Simulation summary

Calculations on Zn3Al2S5Se in R3, no. 146 (-0.5% biaxial strain in the (0001) plane) with RS-DDH yield a theoretical smallest direct gap of 3.833 eV.
With r2SCAN, we obtain for Rh2In3 in P-3m1, no. 164 (-1.6% uniaxial strain along [0001]) a mean transverse strain of 0.456 %.
Calculations on Ga3Al2N4P in R3m, no. 160 with PET-OMAD-S (machine-learned potential) yield a volume of 12.4 Å³/atom.
With HSE12, we obtain for Zr2Ru3GeSi3 in Amm2, no. 38 (on the lattice of Zr2Ru3PdSi3) a density of states within about 0.2 eV of the Fermi level of 0.305 states/eV per atom.
Calculations on BeZn2SeTe2 in P3m1 with DSH yield a theoretical band gap of 2.21 eV.
Calculations on CrRh in Pmma, no. 51 (at 4 GPa) with r2SCAN+rVV10 yield a density of states within about 0.2 eV of the Fermi level of 0.970 states/eV per atom and a mean Fermi velocity of 3.682 10⁵ m/s.
With MS0, we obtain for Co2Sn3Pb in Fmm2, no. 42 a density of states within about 0.2 eV of the Fermi level of 0.444 states/eV per atom.
Calculations on GaB2NP2 in P3m1, no. 156 with r2SCAN0 yield a theoretical smallest direct gap of 2.846 eV.
Calculations on Tl7Sn3 in C2/m, no. 12 with r2SCAN (remark: without LO-TO splitting) yield a highest zone-center phonon frequency of 94 cm-1.
With LDA, we obtain for spinel MgSc2Se4 a volume of 24.0 Å³/atom.
With r2SCAN, we obtain for MoTa2W3 in P2/m, no. 10 an electron-phonon coupling constant λ of 0.214 and an electrons' mean free path at 300 K of 19.40 nm.
With LDA, we obtain for Au4AgIn in C2/m, no. 12 (+0.8% uniaxial strain along [001]) a density of states within about 0.2 eV of the Fermi level of 0.305 states/eV per atom, an energy relative to the unstrained cell of 0.299 meV/atom and a uniaxial stress, positive in tension of 0.096 GPa.
Calculations on V3Mo3Si2 in R32, no. 155 with r2SCAN yield a phonon-limited resistivity at 300 K of 40.0 μΩ cm.
With PBEsol, we obtain for BaPdLiIn in R3m a density of states within about 0.2 eV of the Fermi level of 0.812 states/eV per atom and a mean Fermi velocity of 3.734 10⁵ m/s.
With PBE0, we obtain for Zn2GeSiAs4 in I-4, no. 82 a volume of 22.1 Å³/atom.
Calculations on ZnMg3S3Se in R3m (+1% biaxial strain in the (11-20) plane) with r2SCAN yield a lattice constant a of 4.021 Å, a lattice constant c of 39.77 Å, a density of 2.830 g/cm³, a mean distance to the nearest neighbour of 2.431 Å, a shortest distance from Se to its first shell of neighbours of 2.522 Å and a longest distance from Se to its first shell of neighbours of 2.585 Å.
Experiment gives Si0.75Ge0.25 (diamond-type random alloy, Fd-3m) a highest zone-centre phonon of 502 cm⁻¹ (film, 300 K, Raman scattering). Calculations on GeSi3 in P-4m2, no. 115 (at 6 GPa) with PBEsol (remark: without LO-TO splitting) yield a highest zone-center phonon frequency of 522 cm-1.
Calculations on Na3VH6 in R-3 with LDA yield a net magnetic moment of 0.20 μB/atom.
With PET-OMAD-S (machine-learned potential), we obtain for Ga5P4Sb in Imm2 a formation energy of -0.32 eV/atom.
Calculations on LaPdZn2Si in I4mm with r2SCAN yield a resistivity from phonons at 300 K (in the basal plane) of 17.14 μΩ cm, a resistivity from phonons at 300 K (along c) of 19.38 μΩ cm, an electron-phonon coupling constant λ of 0.397 and an electrons' mean free path at 300 K of 7.769 nm.
Calculations on FePdP in P4/nmm, no. 129 with SevenNet-l3i5 (machine-learned potential) yield an elastic constant C44 of 54.78 GPa, a Poisson's ratio (Hill average) of 0.382, a longitudinal speed of sound in a polycrystal of 5.909 km/s, a transverse speed of sound in a polycrystal of 2.580 km/s and an elastic Debye temperature of 373.9 K.
Calculations on anti-Ruddlesden–Popper Ca4Bi2O with PBEsol (remark: without LO-TO splitting) yield a highest zone-center phonon frequency of 313 cm-1.
Calculations on Ag3SbTe4 in I-42m with BEEF-vdW yield a volume of 35.2 Å³/atom.
Calculations on CaSc2Au3 in P4/mmm, no. 123 with PBEsol yield a formation energy of -0.81 eV/atom.